Simulation summary

CoAu in P4/nmm
functional: PBEsol
net moment: 0.83 μB/atom

ordered Ga$_{0.25}$Al$_{0.75}$As$_{0.25}$Sb$_{0.75}$ in P3m1, +2.4% axial strain in the [0001] direction
functional: PBEsol
energy relative to the unstrained cell: 5.112 meV/atom
uniaxial stress, positive in tension: 2.481 GPa

beta-Li3N in P63/mmc
functional: r2SCAN
volume: 8.4 Å³/atom
measured: Li3N (P6/mmm): volume 11.36 Å³/atom (diffraction)

bismuthinite (bismuth trisulfide) in Pnma, +1.5% biaxial strain parallel to (100), zero out-of-plane strain
functional: rVV10
energy relative to the unstrained cell: 3.566 meV/atom
mean in-plane stress, positive in tension: 1.407 GPa

Cu2 Ge1 Se3 Te1 Zn1 in Cm
functional: r2SCAN
volume: 23.1 Å³/atom

Al1 Ga1 Sc1 in Cmcm
functional: r2SCAN-L
density of states within about 0.2 eV of the Fermi level: 0.511 states/eV per atom

Ca2Ni3As in R-3m, on the lattice of Ca2Rh3As
functional: HSE06
lowest optical phonon at the zone centre (negative if imaginary): 77.64 cm⁻¹

In1 S3 Sc1 in P2$_1$/m, +0.75% axial strain in the [010] direction
functional: HSE06+D3
lattice constant a: 6.464 Å
lattice constant b: 3.876 Å
lattice constant c: 10.02 Å
density: 3.428 g/cm³
mean distance to the nearest neighbour: 2.461 Å
shortest distance from In to its first shell of neighbours: 2.382 Å

Ag2 Cd1 Ge1 O4 in I$\bar{4}$
functional: r2SCAN
remark: doubtful: the gap is so narrow that the bands may be crossed or inverted
calculated band gap: 0.07 eV

B1 Cl1 in P4$_2$/nmc, 0.5 GPa
functional: HSE06+D3
volume: 22.1 Å³/atom
measured: B1 Cl1 (P42/nmc) at ambient pressure: volume 22.29 Å³/atom (diffraction)

Ca2 O6 Sc1 Ta1 in R$\bar{3}$
functional: MS0
hole mass (harmonic mean over directions): 0.768 m_e

TiTe in Pnma
functional: optB86b-vdW
calculated band gap: 0.00 eV